Calculated properties

SevenNet-l3i5 (machine-learned potential) predicts that Au4Ag5Sn3 in P3m1 has an atomic volume of 20 Å3/atom.
GGA-PBE predicts that Si2 Ta1 Ti1 in #47 (at the lattice parameters of TiVSi$_{2}$) has a frequency of the lowest Γ-point optical mode (negative values denote imaginary frequencies) of 71.06 1/cm.
GGA-PBE predicts that In3 La1 in #221 has a density of states within about 0.2 eV of the Fermi energy of 0.526 states/eV per atom, an isotropic shear modulus μ (Hill approximation) of 26.50 GPa, a Hill Young's modulus E$_{H}$ of 67.25 GPa, a single-crystal elastic constant C11 of 80.66 GPa, a single-crystal elastic constant C12 of 32.32 GPa and a single-crystal elastic constant C44 of 28.18 GPa.
SevenNet-0+D3(BJ) (machine-learned potential) predicts that BiSb3SeTe5 in Cm (+0.8% biaxial strain in the (010) plane) has a strain energy E$_{s}$ of 0.691 meV/atom and an average in-plane normal stress (+ tensile, − compressive) of 0.436 GPa.
r2SCAN+D3(BJ) gives Pt1 Se4 Ta1 in #10 an average nearest-neighbor distance at the 3-coordinate Se site of 2.566 Å.
MACE-MPA-0+D3(BJ) (machine-learned potential) gives MoSSe in P63mc a frequency of the lowest Γ-point optical mode (negative values denote imaginary frequencies) of 22.67 1/cm.
GGA-PBE gives In1 N3 Sc2 in #164 (+3.6% [0001]/[1-100] shear strain) a reciprocal of the direction-averaged inverse hole effective mass of 0.417 mₑ, a strain energy E$_{s}$ of 5.275 meV/atom and a shear stress of 3.927 GPa.
GGA-PBE predicts that Fe1 Mn1 Pd6 in #225 (+3% biaxial strain parallel to (001), zero out-of-plane strain) has a density of states within about 0.2 eV of the Fermi energy of 0.783 states/eV per atom and a largest atomic spin magnetic moment of 3.837 Bohr magnetons.
GGA-PBEsol predicts that MgZnHf2O6 in R3 (-1.6% biaxial strain in the (0001) plane) has a calculated E$_{g}$ (direct) of 4.673 eV.
DFT-LDA predicts that Mn2Fe3Ni7 in Fmmm has a net magnetization of 1.4 μB per atom.
GGA-PBEsol gives ordered Sn$_{0.5}$Si$_{0.5}$O$_{2}$ in #7 an atomic volume of 15 Å3/atom.
r²SCAN predicts that Ba3 Co1 O9 Ru2 in #164 has a calculated k-mesh bandgap (can be wider than the actual bandgap, values under 0.1 eV given as 0) of 0.00 eV.
SCAN gives Ga3AlO6 in Cm (at 4 GPa) a calculated energy gap of 3.2 eV. In experiments on Al0.5Ga1.5O3 (alloy, monoclinic beta, C2/m), the band gap is 5.15 eV (film, XPS energy loss onset).
optB88-vdW predicts that Sn5S2Se8 in P-3m1 has an atomic volume of 27 Å3/atom.
PBE+D3(BJ) predicts that Ag1 Br2 F2 Sb1 in #99 (+0.5% biaxial strain parallel to (001)) has a lattice strain perpendicular to the (001) planes of -0.824 %.
GGA-PBE predicts that ordered Ta$_{1.5}$Nb$_{0.5}$O$_{5}$ in #6 has an enthalpy of formation of -2.8 eV per atom.
GGA-PBE predicts that Ga3ScO6 in R-3 (R-3 order with 50% unlike pairs) has a largest normal-mode wavenumber at the simulation cell's Brillouin-zone center of 666.5 1/cm and a ΔE relative to the R3 configuration of 3.353 meV/atom.
HSE gives ordered Zr$_{0.5}$Ti$_{0.5}$S$_{2}$ in #164 (+1.2% biaxial strain parallel to (0001)) (remark: doubtful: the step to a band edge, which was taken from another method's bands, may not hold here) a calculated E$_{g}$ (direct) of 0.991 eV.
HSE predicts that ordered Ge$_{0.5}$Si$_{0.5}$O$_{2}$ in #65 has a calculated energy gap of 4.7 eV.
EAM (force field) gives Mo1 Ta1 W2 in #10 an atomic volume of 16 Å3/atom.
r2SCAN+rVV10 gives Li2PtPdZn4 in R-3m (remark: doubtful: it includes the strain energy of another functional's geometry) an enthalpy of formation of -0.5 eV per atom.
GGA-PBE gives hexagonal Mg2Ni in P6222 (+2.4% biaxial strain in the (11-20) plane) a density of states within about 0.4 eV of the Fermi energy of 0.543 states/eV per atom, a strain energy E$_{s}$ of 7.590 meV/atom and an average in-plane normal stress (+ tensile, − compressive) of 2.787 GPa.
GGA-PBE predicts that Ga3Al3NP5 in Pmm2 has an enthalpy of formation of -0.4 eV per atom.
GW (G0W0 from PBE) gives Al1 B2 P2 Sb1 in #156 a calculated energy gap of 1.1 eV.
GGA-PBEsol predicts that Ag2 Al1 Cu2 in #71 has a calculated energy gap of 0.0 eV.
PET-OMat-S (machine-learned potential) gives Na2HgO2 in I4/mmm (+2.4% biaxial strain in the (001) plane) an atomic volume of 17 Å3/atom. When unstrained Na2HgO2 (I4/mmm) is measured, the volume is 15.58 Å³/atom (diffraction).
PET-OMat-S+D3(BJ) (machine-learned potential) predicts that Pt1 S4 Zr1 in #12 (+0.75% biaxial strain parallel to (100)) has an atomic volume of 20 Å3/atom.
MACE-MPA-0 (machine-learned potential) gives As3 Ga7 N3 Sb1 in #160 (remark: without LO-TO splitting) a highest phonon wavenumber at q = 0 (without LO–TO splitting) of 472 1/cm.
r²SCAN gives F6 Mn1 O1 Sr2 in #9 a largest atomic spin magnetic moment of 2.800 Bohr magnetons.
PBE+SOC gives a sheet of TaMoSe4 a calculated energy gap of 0.0 eV.
SevenNet-0 (machine-learned potential) predicts that Ag3 Ni3 Sn2 in #25 (-1% biaxial strain parallel to (010)) has an atomic volume of 16 Å3/atom.
r²SCAN gives Au2 Cu1 Sn3 in #12 an enthalpy of formation of -0.1 eV per atom.